DFT results

Formula & Space group & System & Functional & V/N [Å3/atom] & measured \\
\hline
RbFeF$_{6}$ & R-3 & - & MS1 & 16 & - \\
ordered Cd$_{0.25}$Hg$_{0.75}$S & R3m & -2.4% axial strain in the [11-20] direction & GAM & 28 & - \\
NiCu$_{6}$ & C2/m & -0.75% axial strain in the [010] direction & HSE12 & 12 & - \\
Mg$_{4}$CdZnS$_{6}$ & P2/m & - & SCAN & 18 & - \\
NaSrSb & P6$_{3}$/mmc & +0.5% axial strain in the [1-100] direction & TPSSh & 32 & - \\
PbZn$_{4}$Se$_{5}$ & I-4m2 & - & hybrid DFT (HSE06) & 26 & - \\
LaCuO$_{3}$ & R-3c & -1% axial strain in the [0001] direction & SevenNet-l3i5 (machine-learned potential) & 12 & unstrained LaCuO3 (R-3c): volume 11.54 Å³/atom (diffraction) \\
HfMo$_{4}$N$_{4}$ & I4/m & - & DFT (r2SCAN) & 11 & - \\
InGa$_{3}$Al$_{4}$As$_{8}$ & C2 & - & hybrid DFT (HSE06) & 24 & - \\
Li$_{2}$SiWO$_{6}$ & R3 & - & DFT (r2SCAN) & 10 & - \\
C$_{7}$H$_{8}$O$_{2}$Te & P-1 & at 1 gigapascals & r2SCAN+D3(BJ)-ATM & 10 & - \\
GdH$_{3}$ & P6$_{3}$/mmc & under biaxial strain of +2% in the (0001) plane & mBEEF & 10 & unstrained GdH3 (P-3c1): volume 10.13 Å³/atom (diffraction) \\